Within rev-vdW-DF2, a neutral Mo-on-S antisite (Mo<sub>S</sub>) in ordered W<sub>0.5</sub>Mo<sub>0.5</sub>SSe (P-6m2, hexagonal) (supercell size: 24 atoms) is found to have a M<sub>tot</sub> per cell of 2 μB and a largest local spin magnetic moment μ<sub>spin</sub> of 1.601 μB.
CuSe2 (Pnnm) was studied in PET-OMat-S (machine-learned potential), where its E<sub>form</sub> equals -0.09 eV atom⁻¹. Experimentally, it has a formation enthalpy of -39.31 kJ/mol (powder, 298.15 K, EMF).
ordered Hg<sub>0.5</sub>Zn<sub>0.5</sub>Te (P3m1, trigonal) was studied in Stillinger-Weber (force field), where its cell volume per atom equals 30.9 Å^3/atom.
a (11-20)-oriented ClSbSn<sub>2</sub> surface (R-3m, rhombohedral) (9.0 Å slab) was studied in HSE06 (remark: doubtful: the step to a band edge, which was taken from another method's bands, may not hold here), where its electron affinity (EA) equals 3.87 eV.
Within PBEsol, a (11-20)-oriented ordered Mg<sub>0.75</sub>Zn<sub>0.25</sub>O surface (R-3m, rhombohedral) (6.0 Å slab) is found to have an average nearest-neighbor distance of 1.998 Å, a film thickness t from the outermost nuclear positions of 4.458 Å and a smallest interatomic separation of 1.974 Å.
Within HSEsol, a neutral missing F atom (v<sub>F</sub>) in CaCrF<sub>4</sub> (I4/mcm, tetragonal) (supercell size: 24 atoms) is found to have a computed largest spacing between adjacent energy levels near the Fermi level of 1.947 eV, a computed gap between the highest occupied and lowest unoccupied levels of 1.947 eV, a M<sub>tot</sub> per cell of 17 μB and a largest local spin magnetic moment μ<sub>spin</sub> of 4.083 μB.
Within LDA, N substituting for C in zinc-blende SnC (F-43m) (6.25% N) is found to have a computed largest spacing between adjacent energy levels near the Fermi level of 0.467 eV and a computed gap between the highest occupied and lowest unoccupied levels of 0.000 eV.
Within PBE, a (10-10)-oriented molybdenum monocarbide surface (P6<sub>3</sub>/mmc, hexagonal) (7.5 Å slab) is found to have a computed band gap of 0.00 eV. In the lab, bulk MoC (phase not stated) shows a band gap of 0 eV (a metal, no gap).
Lu (P63/mmc) was studied in PET-OMAD-S (machine-learned potential), where its cell volume per atom equals 27.0 Å^3/atom. When Lu (P63/mmc) is measured, the volume is 29.50 Å³/atom (diffraction).
Within r²SCAN, As replacing Se (As<sub>Se</sub>) (site 1 of 4) in Mo<sub>2</sub>NbSe<sub>8</sub>W (Pmm2, orthorhombic) (site fraction 1/16) is found to have a DOS near E<sub>F</sub> (about ±0.4 eV) of 0.283 states/eV per atom.
Within PET-OMAD-S (machine-learned potential), a neutral N vacancy in Ti4CN (Cmmm) (24-atom cell, from the pure elements) is found to have a formation enthalpy of 4.96 eV.
O<sub>6</sub>Pt<sub>3</sub>Zn (Cmmm, orthorhombic) was studied in HSE06, where its computed largest spacing between adjacent energy levels near the Fermi level equals 1.202 eV and its computed gap between the highest occupied and lowest unoccupied levels equals 1.202 eV.